Computed values

HSE06@PBE run on (001)-oriented m-hafnium oxide surface, t_film = 7.9 Å finished: electron affinity (EA) = 2.33 eV; vs measured: HfO2 (phase not stated): electron affinity 2.5 eV
r²SCAN run on ThPt2 [Fd-3m], neutral Pt vacancy, 24-atom cell finished: mean outward NN displacement Δr around the defect = -0.098 Å, max. displacement of host atoms = 0.116 Å
PET-OMAD-S (machine-learned potential) run on InGaAlP3 [Cm] finished: ΔH_mix relative to Ga2AlP3 (Imm2) and In2AlP3 (Imm2) = 5.249 meV/atom
PBEsol run on tetragonal strontium nickel tungstate, F_{O} center (6-fold site), sublattice concentration 1/18 (remark: doubtful) finished: theoretical largest spacing between adjacent energy levels near the Fermi level = 0.444 eV, theoretical ε(lowest unoccupied) − ε(highest occupied) = 0.000 eV; vs measured: undoped Sr2NiWO6 (I4/m): band gap 3.3 eV (powder, UV-vis diffuse reflectance)